Computed values

compound & symmetry & system & functional & remark & result & experimental value \\
\hline
LaZn5 & P6/mmm & - & PBE & - & DOS near E$_F$ (about ±0.2 eV) 0.396 states/eV per atom & - \\
antifluorite diberyllium carbide & - & +1.5% biaxial strain in the (001) plane & HSE06@PBE & - & computed min. direct gap 4.785 eV & - \\
A15 Mo3Al & Pm-3n & at 6 GPa & PBEsol & - & a-axis length 4.881 angstrom; volumetric mass density 8.989 g/cm^3; mean nearest-neighbor separation 2.513 angstrom; shortest center-to-vertex distance in the Mo coordination polyhedron 2.441 angstrom; maximum first-shell bond length around molybdenum 2.989 angstrom; change in cell volume -2.361 % & Mo3Al (cP8, Pm-3n) at ambient pressure: a = 4.96 Å; Mo3Al (Pm-3n) at ambient pressure: density 8.2 g/cm³ \\
CrB-type calcium monosilicide & - & - & PBEsol & - & resistivity ρ at 300 K 32.2 μΩ·cm & resistivity 282 μΩ cm (polycrystal, 273 K) \\
hexagonal N3 Ta2 W1 & No. 189 & - & MACE-MPA-0 (machine-learned potential) & - & C$_{44}$ 89.70 GPa; Poisson's ratio (Voigt–Reuss–Hill average) 0.399; polycrystalline longitudinal sound velocity 5.534 km/s; shear sound speed (polycrystalline) 2.270 km/s; elastic Debye temperature θ$_D$ 344.2 K & - \\
trigonal Ge1 Si3 & No. 156 & - & PBEsol & - & elastic Debye temperature θ$_D$ 519.4 K & - \\
3C-carborundum & - & +2.4% uniaxial strain along [110], other dimensions held & LDA & - & directionally averaged hole effective mass (harmonic mean) 0.499 mₑ; strain-induced change in total energy 9.026 meV atom⁻¹; uniaxial stress σ (positive in tension) 11.70 GPa & unstrained SiC (3C, F-43m): hole mass 0.45 m_e \\
TaNb2 & Fd-3m & on the lattice of TaV2 & r2SCAN & - & lowest Γ-point phonon frequency excluding acoustic modes (imaginary reported as negative) 157.8 cm⁻¹; λ$_e$-ph 0.304; electron mean free path λ (300 K) 9.665 nm & - \\
gamma-titanium monoaluminide & No. 123 & - & LDA & - & cell volume per atom 15.4 Å³ per atom & - \\
orthorhombic B3 N2 P1 & No. 44 & - & PBEsol & - & m$_e$* 0.29 mₑ & - \\
CsCl-type ScAg & - & - & PBEsol & - & B$_0$ 92 GPa & - \\
W2Al3 & I4/mmm & - & PBEsol & - & volumetric mass density 9.783 g/cm^3; mean nearest-neighbor separation 2.647 angstrom; a-axis length 3.324 angstrom; unit cell dimension c 13.78 angstrom; mean bond length between the W site and its 14 nearest neighbours 2.891 angstrom & - \\
GaAl2P2As & I-4m2 & - & PET-OMAD-S (machine-learned potential) & - & B$_0$ 76 GPa & - \\
211 MAX phase Nb$_2$AlC & - & at 4 GPa & PBE & - & DOS near E$_F$ (about ±0.2 eV) 0.393 states/eV per atom & - \\
rocksalt rubidium fluoride & No. 225 & - & PBE & - & isotropic shear modulus μ (Hill approximation) 13.29 GPa; Young's modulus (Voigt–Reuss–Hill average) 33.89 GPa; C$_{11}$ 50.12 GPa; C$_{12}$ 12.58 GPa; C$_{44}$ 10.52 GPa & shear modulus 12.84 GPa (rock salt, 295 K, Hill average of single-crystal constants, ultrasonic pulse), Young's modulus 33.35 GPa (NaCl structure, polycrystal, 298 K, Voigt-Reuss-Hill average of single-crystal constants, from single-crystal elastic constants), C11 55.25 GPa (NaCl structure, single crystal, 298 K, adiabatic, ultrasonic), C12 12.5 GPa (rock salt, single crystal), C44 9.25 GPa (300 K) \\
tetragonal Al1 Ru2 Ta1 & No. 123 & - & MACE-MPA-0 (machine-learned potential) & without LO-TO splitting & maximum zone-center phonon frequency (no LO-TO splitting) 352 cm⁻¹ & - \\